Simulation summary

Compound	Symmetry	Case	Theory	Remark	Result	experiment
orthorhombic perovskite PbZrO3	Pbam	biaxially strained by +2% in the (001) plane	HSE06	-	electron effective mass 0.37 mₑ	-
KNbI5Cl	P1	-	GW (G₀W₀@r²SCAN)	-	calculated minimum direct energy gap 1.743 eV	-
MgTiFe4	F-43m	uniaxial strain ε = +1% along [111]	LDA	-	strain energy per atom 1.070 meV/atom; applied uniaxial stress (σ > 0 for tension) 2.803 GPa	-
CdHg3Te4	I-42m	-	HISS+SOC	-	calculated E_gap 0.34 eV	-
InB3N2Sb2	Pmm2	constrained to the InB3N2As2 lattice	HSE06	-	calculated minimum direct energy gap 0.397 eV	-
Y4Bi2Se9	P-1	constrained to the Bi2Sb4Se9 lattice	rev-vdW-DF2	-	calculated minimum direct energy gap 1.663 eV	-
Fe4Ir	I4/m	biaxially strained by +1.2% in the (100) plane	PBEsol	-	net magnetization 2.08 μ_B/atom	-
Cd7STe6	R3m	-	vdW-DF	-	hole effective mass (harmonic mean over directions) 0.170 mₑ	-
Ge7Si	P-4m2	biaxially strained by -0.8% in the (001) plane	r2SCAN	-	lattice strain perpendicular to the (001) planes 0.580 %	-
AgPt3Cu2Al3	Pmm2	-	MACE-MPA-0 (machine-learned potential)	-	lowest zone-center optical phonon frequency (negative if imaginary) -162.0 1/cm	-
RuIr3O8	Immm	biaxially strained by -3% in the (100) plane	PBEsol	-	volume 10.1 A^3/atom	-
CH2N4	P1	-	LDA	doubtful: it includes the strain energy of another functional's geometry	formation energy from the elements -0.08 eV atom⁻¹	formation enthalpy 237.1 kJ/mol (quoted from the NIST WebBook)
Pb2HgS2Te	Cm	-	PET-MAD-S 1.6 (machine-learned potential)	-	formation energy from the elements -0.43 eV atom⁻¹	-
ZrTi5Sn2O	Cm	-	r2SCAN	-	volume 16.8 A^3/atom	-
V6C3N	R3	-	PET-MAD-S 1.6 (machine-learned potential)	-	G_H 127.5 GPa; Hill Young's modulus E_H 326.6 GPa; elastic stiffness c11 403.0 GPa; elastic stiffness c12 167.6 GPa; elastic stiffness c13 173.6 GPa; elastic stiffness c33 404.2 GPa	-
MgHg2Zn3Te6	Cm	-	HSE06@PBE	-	calculated E_gap 1.23 eV	-
BaGe4O9	P321	under biaxial strain of +1.6% in the (11-20) plane, other dimensions fixed	PBEsol	doubtful: two programs disagree under PBEsol	strain energy per atom 4.561 meV/atom	-
TaCo4Ga3	I4/mmm	-	rSCAN	-	net magnetization 0.33 μ_B/atom	-
Cs2ThI6	Fm-3m	-	HSE06	-	a-axis lattice constant 12.28 angstrom; theoretical density 4.515 g/cm³; average nearest-neighbor distance ⟨d_NN⟩ 3.346 angstrom	-
LuCo2Ni	P4/mmm	-	LDA	-	net magnetization 0.62 μ_B/atom	-
AgCdGaTe2Se	Cc	+1.5% biaxial strain in the (100) plane	MACE-MPA-0 (machine-learned potential)	-	volume 31.8 A^3/atom	-
Ta3NbMo2	I4/mmm	biaxially strained by +0.5% in the (001) plane	PBEsol	-	electronic density of states near the Fermi level (within about 0.4 eV) 0.980 states/eV per atom; strain energy per atom 0.765 meV/atom; average in-plane normal stress (+ tensile, − compressive) 1.542 GPa	-
AgTaO3	Pm-3m	constrained to the KTaO3 lattice	r2SCAN	-	hole effective mass (harmonic mean over directions) 1.637 mₑ; G_H 97.44 GPa; Hill Young's modulus E_H 252.0 GPa; elastic stiffness c11 415.9 GPa; elastic stiffness c12 96.44 GPa	-
MgZn4S2Se3	R3m	-	PBEsol	-	hole effective mass (harmonic mean over directions) 0.319 mₑ	-
C12H4Br4O2	P21/c	-	HSE06+D3(BJ)	-	calculated E_gap 1.60 eV	-
Lu2C2N4O	C2/c	-1.5% biaxial strain in the (001) plane	PBEsol	-	strain energy per atom 4.341 meV/atom; average in-plane normal stress (+ tensile, − compressive) -3.761 GPa	-
tetragonal LiYO2	-	-	r2SCAN	-	electron effective mass 0.50 mₑ	-
SnCdSSe	Pmmn	-	MS0	-	volume 23.9 A^3/atom	-
C16H22N2O4S	P1	-	rVV10	-	distance from hydrogen to the furthest atom in its first coordination sphere 1.100 angstrom	-
Sr4Ga3Si	Pmm2	-	PET-MAD-S 1.6 (machine-learned potential)	-	bulk elastic modulus 35 GPa	-
MnPt3	P4/mmm	-	PBEsol	not the ground state; doubtful	magnetocrystalline anisotropy energy (positive for an easy axis) 0.801 meV/atom; K_u 8.856 MJ/m³	-
Au6In	R-3	-	PBEsol	without LO-TO splitting	highest Γ-point phonon frequency 138 1/cm	-